Compound  Space group  Case  Theory  Remark  Result  observed
trigonal NbMo3Se7Te  P3m1, No. 156  -  OFR2  -  mean density of states in a window of roughly ±0.4 eV centred on E_F 0.291 states/eV per atom  -
orthorhombic Ba2ZnO3  Immm, No. 71  uniaxially strained by +2% along [100]  HSE06  -  V/N 17.7 Å^3/atom  unstrained Ba2ZnO3 (C2/c): volume = 17.36 Å³/atom (diffraction)
cubic LaTiO3  Pm-3m  -  r2SCAN  -  mean density of states in a window of roughly ±0.2 eV centred on E_F 0.414 states/eV per atom  -
Mn3Cu11  C2/m  -  SevenNet-l3i5 (machine-learned potential)  -  V/N 12.3 Å^3/atom  -
tetragonal ZrCo2Al  P4/mmm, No. 123  P4/mmm ordering, 67% unlike pairs  r2SCAN  doubtful  V/N 13.9 Å^3/atom  -
trigonal Ca2SF2  P-3m1, No. 164  -  PBEsol  -  computed E_g^dir 3.604 eV  -
trigonal ordered Hf0.5Zr0.5S0.25Se1.75  P3m1, No. 156  -  rev-vdW-DF2  -  theoretical density 6.309 g/cm³; nearest-neighbor distance averaged over all atoms 2.659 Å; unit cell dimension a 3.736 Å; c 24.48 Å; mean bond length between the Zr site and its 6 nearest neighbours 2.683 Å  -
tetragonal CrIr2  I4/mmm, No. 139  -  MS1  -  computed band gap 0.00 eV  -
Pb3Sn3Se4Te2  C2/m  -  r2SCAN  -  ΔE_f -0.47 eV/atom  -
K2GeCl6  I4/m  -  SevenNet-l3i5 (machine-learned potential)  -  V/N 28.1 Å^3/atom  -
HfGa2-type TiAl2  -  -2.4% equibiaxial strain in (100), other strain components zero  EAM (force field)  -  elastic strain energy 18.91 meV atom⁻¹; mean in-plane stress σ_∥ (positive = tensile) -8.159 GPa  -
TiNb2CoCu6  P4mm  -  PET-OMat-S (machine-learned potential)  -  polycrystalline shear modulus in the Voigt-Reuss-Hill approximation 32.81 GPa; isotropic Young's modulus in the Voigt–Reuss–Hill (VRH) scheme 91.79 GPa; single-crystal elastic constant C11 163.7 GPa; single-crystal elastic constant C12 156.7 GPa; single-crystal elastic constant C13 141.0 GPa; single-crystal elastic constant C33 161.5 GPa  -
tetragonal MgAg2MoSe4  I-4, No. 82  -  HSE06  not the ground state  V/N 26.6 Å^3/atom  -
Na3BrI2  Imm2  -  PBEsol  -  total (electronic + ionic) dielectric constant 4.2  -
trigonal Mg2In2Se3Te2  P-3m1, No. 164  -  PET-OMat-S+D3(BJ) (machine-learned potential)  -  V/N 27.7 Å^3/atom  -
tetragonal Ag5PO4Te  P4/nmm, No. 129  -  HSEsol+SOC  -  computed E_g^dir 1.581 eV  -